Simulation summary

1. CdBiSeS (R3m): DFT (LDA) computed E_gap 0.0 eV
2. ZnSiP2 (zinc silicon phosphide) (Pna2_1), +1.5% [100] uniaxial strain: DFT-HSE06 computed E_gap 2.3 eV; vs experiment: unstrained ZnSiP2 (I-42d): band gap 2.07 eV (experimental pseudodirect gap quoted from Landolt-Börnstein)
3. Pd5GaP (P4/mmm): optB88-vdW computed E_gap 0.0 eV
4. S8O (octasulfur monoxide) (Pca2_1): GW (G0W0 from r2SCAN) computed E_gap 3.8 eV
5. Ag2CuSn9 (C2/m): HISS+SOC computed E_gap 0.0 eV
6. AlTeS (P2_1/c), sheared by +1.5% between the [010] and [001] axes: DFT-HSE06 computed E_gap 0.0 eV
7. Ba2CaMoO6 (C2/m): DD-RSH-CAM computed E_gap 4.6 eV
8. Ni2Cu7 (Immm): DFT-PBEsol computed E_gap 0.0 eV
9. Ga2Se2Te (I4_1md), (100) in-plane biaxial strain of +0.5%: DFT-HSE06 computed E_gap 2.6 eV
10. C4H4GaI3N2 (P-1): HSE12s+SOC computed E_gap 3.2 eV
11. Mg5SSeTe3 (R3m): DFT-HSE06 computed E_gap 2.5 eV
12. B19 MoRh (Pmma), -1.2% uniaxial strain along [100]: WC computed E_gap 0.0 eV; vs experiment: unstrained MoRh (phase not stated): band gap 0 eV (a metal, no gap)